[MACE-MPA-0 (machine-learned potential)] LaTaTe (P4/nmm): volume = 29.6 Å³/atom
[DFT-LDA] GaSbSe2Te (R3m): volume = 24.4 Å³/atom
[GGA-PBEsol] 4H-ZnS, (0001) plane strained biaxially by -0.75%: volume = 19.0 Å³/atom [observed: unstrained ZnS (4-layer polytype, P63mc): volume = 19.81 Å³/atom (diffraction)]
[PBE+U] Ru2MnO6 (R-3m): volume = 10.7 Å³/atom
[MACE-MPA-0 (machine-learned potential)] SrPbRu2O6 (I-42m), +2% biaxial strain in the (110) plane: volume = 12.9 Å³/atom
[PET-OMAD-S (machine-learned potential)] B2 RuAl, under uniaxial strain of -1.5% in the [001] direction: volume = 13.1 Å³/atom [observed: unstrained RuAl (Pm-3m): volume = 13.39 Å³/atom (diffraction)]
[GGA-PBEsol] Ca2ZrGeO6 (Amm2): volume = 12.8 Å³/atom
[GFN1-xTB (tight binding)] ordered Sn0.3Si0.7 (R3m), (0001) plane strained biaxially by -0.8%: volume = 24.5 Å³/atom